Task: estimate the DFT (PBEsol) result for AgCuSc₂Se₄ in I4̄2m (+0.75% uniaxial strain along [001]).
Answer: mean electronic relative permittivity 8.379 and long-wavelength refractive index (mean over directions) 2.895

Experiment gives GaS (3-layer polytype, R-3m) a band gap of 2.55 eV (film, room-temperature photoluminescence).
Q: What does HSE06+D3(BJ) give for GaS in R3̄m (-0.5% uniaxial strain along [0001])?
A: The theoretical band gap is 2.38 eV.

Task: estimate the N12 result for CdAl₂S₄ in P4̄2m.
Answer: lowest optical phonon at the zone centre (negative if imaginary) 65.89 cm⁻¹, mean electronic relative permittivity 4.794, long-wavelength refractive index (mean over directions) 2.189 and birefringence (extraordinary less ordinary index) 0.009

Measurements on unstrained CdSe (hexagonal, P63mc) find a band gap of 1.7 eV.
Q: What does DFT (PBEsol) give for cadmoselite (CdSe) (-1.5% uniaxial strain along [11-20])?
A: The theoretical smallest direct gap is 0.490 eV.

Task: estimate the HSE12+SOC result for Ba₂ZnPb in Fm3̄m (remark: without LO-TO splitting).
Answer: highest zone-center phonon frequency 84 cm⁻¹

Q: What does r2SCAN+SOC give for LaSn₂Ge₂ in P3̄m1?
A: The density of states within about 0.2 eV of the Fermi level is 0.546 states/eV per atom.

Q: What does DFT (PBEsol) give for Mn₂CoAl in P4mm (remark: doubtful)?
A: The density of states within about 0.2 eV of the Fermi level is 0.346 states/eV per atom, the mean Fermi velocity is 1.866 10⁵ m/s, the spin polarisation near the Fermi level is 76.44 %, the shear modulus (Hill average) is 124.4 GPa, the Young's modulus (Hill average) is 307.0 GPa and the elastic constant C11 is 313.9 GPa.

Task: estimate the MACE-MPA-0 (machine-learned potential) result for MgMnP in P4/nmm (remark: without LO-TO splitting).
Answer: highest zone-center phonon frequency 284 cm⁻¹

Q: What does DFT (PBEsol) give for HfPdZn₄ in P6/mmm?
A: The lowest optical phonon at the zone centre (negative if imaginary) is 66.86 cm⁻¹, the resistivity from phonons at 300 K (in the basal plane) is 19.41 μΩ cm, the resistivity from phonons at 300 K (along c) is 13.78 μΩ cm, the electron-phonon coupling constant λ is 0.295 and the electrons' mean free path at 300 K is 10.10 nm.

Task: estimate the mBEEF result for CrCoNi₃ in Cm (remark: doubtful: it includes the strain energy of another functional's geometry).
Answer: energy of mixing from CrCo4 and CrNi4 in the I4/m structure -4.845 meV/atom

Q: What does SCAN give for NiAlSb in F4̄3m?
A: The density of states within about 0.2 eV of the Fermi level is 0.263 states/eV per atom and the mean Fermi velocity is 7.092 10⁵ m/s.

Q: What does PET-OMat-S (machine-learned potential) give for In3Al2N5 in I-4m2?
A: The lowest optical phonon at the zone centre (negative if imaginary) is 85.45 cm⁻¹.

Q: What does DFT (PBEsol) give for CaBi₂O₆ in P3̄1m (+1% biaxial strain in the (0001) plane, other dimensions held) (remark: without LO-TO splitting)?
A: The highest zone-center phonon frequency is 549 cm⁻¹.

Task: estimate the DFT (PBEsol) result for In₅PAs₄ in I4̄.
Answer: shear modulus (Hill average) 27.27 GPa, Young's modulus (Hill average) 70.68 GPa, elastic constant C11 88.11 GPa, elastic constant C12 39.12 GPa, elastic constant C13 45.84 GPa and elastic constant C33 81.48 GPa

Task: estimate the PET-OMAD-S (machine-learned potential) result for Nb3Ru in Immm.
Answer: volume 16.4 Å³ per atom

Q: What does DFT (PBEsol) give for CaIn₂PbIBr₅ in P1?
A: The formation energy is -1.18 eV per atom.